Simulation summary

Calculations on TiMo2S8 (P-3m1) with HSE06+D3(BJ) yield a calculated band gap of 0.7 eV.

Calculations on Sn4ZnNi2 (R-3m) with PBEsol yield a lowest optical phonon at the zone centre (negative if imaginary) of 65.93 cm⁻¹.

Calculations on CaWSe4 (I41/a) with LMBJ yield an electron effective mass of 0.90 electron masses.

With r2SCAN, we obtain for BiHgBaNa (F-43m) (+1% biaxial strain in the (111) plane) a volume of 34 Å³ per atom.

With TASK, we obtain for polar orthorhombic HfO2 (Pca21) an electron effective mass of 1.98 electron masses.

With r2SCAN, we obtain for HgPd2Sc3 (P4/mmm) a formation energy of -0.8 eV per atom.

Calculations on ZnKN3O6 (R3) (on the lattice of KCdN3O6) with PBEsol yield a mean distance to the nearest neighbour of 1.493 Å and a mean distance from the Zn site to its 9 nearest neighbours of 2.513 Å.

Calculations on Ga5AsSe4 (Immm) with HSE06 yield a calculated band gap of 0.0 eV.

Calculations on FeScBa2O6 (Fm-3m) with TASK yield a magnetic moment of 0.3 μB per atom.

Calculations on PdSc2Sb3 (P-4m2) with PBEsol yield a bulk modulus of 88 GPa.

Calculations on LiUO3 (R-3c) with PBEsol yield a bulk modulus of 126 GPa.

Calculations on AlIn5YN7 (R3m) (+2% biaxial strain in the (0001) plane, other dimensions held) with r2SCAN yield an energy relative to the unstrained cell of 13.28 meV/atom and a mean in-plane stress, positive in tension of 8.597 GPa.

With rigid-ion Morse (force field), we obtain for Zn2SrO3 (Immm) a lowest optical phonon at the zone centre (negative if imaginary) of 99.01 cm⁻¹.

Calculations on ordered W0.5Mo0.5O3 (P3m1) (P3m1 order with 33% unlike pairs) with PBEsol yield a volume of 14 Å³ per atom.

Calculations on Sn3NiSr (I4mm) with PET-OMat-S (machine-learned potential) yield a volume of 25 Å³ per atom. Experiment gives it a volume of 24.44 Å³/atom (diffraction).

Calculations on Zn2LuYP2O2 (P2/m) with HSE06 yield a calculated smallest direct gap of 1.906 eV and a median energy of the optical transitions of 5.586 eV.

Calculations on PtCu3RuTa (Cm) (Cm order with 42% unlike pairs) with PBEsol+SOC (remark: doubtful: it includes the strain energy of another functional's geometry) yield an energy relative to the R3m order of 2.884 meV/atom.

With LDA, we obtain for fcc Ar (Fm-3m) (at 4 GPa) a volume of 24 Å³ per atom.

Calculations on TaV2Ge2 (P4/mbm) (+1% uniaxial strain along [100]) with r2SCAN yield a reflectance at 589 nm of 52.78 %, a refractive index at 589 nm of 3.178, an extinction coefficient at 589 nm of 3.077, a refractive index at 193 nm of 2.349 and an extinction coefficient at 193 nm of 2.529.

Calculations on SnMoTiS6 (R3) with PBEsol+DMFT yield a calculated band gap of 0.0 eV.

With rev-vdW-DF2, we obtain for Mn2CrI6 (C2/m) a magnetic moment of 1.6 μB per atom.

With TPSS, we obtain for a two-dimensional (2D) nanosheet of Sb2S3 (-1.6% uniaxial strain along a shortest lattice vector) an ionization energy of 5.5 eV.

Calculations on Cu2Bi (P63/mmc) with vdW-DF-C09 yield a calculated band gap of 0.0 eV.

Calculations on CaSr5O6 (C2/m) (-2% biaxial strain in the (010) plane) with HSE06 yield a calculated band gap of 4.7 eV.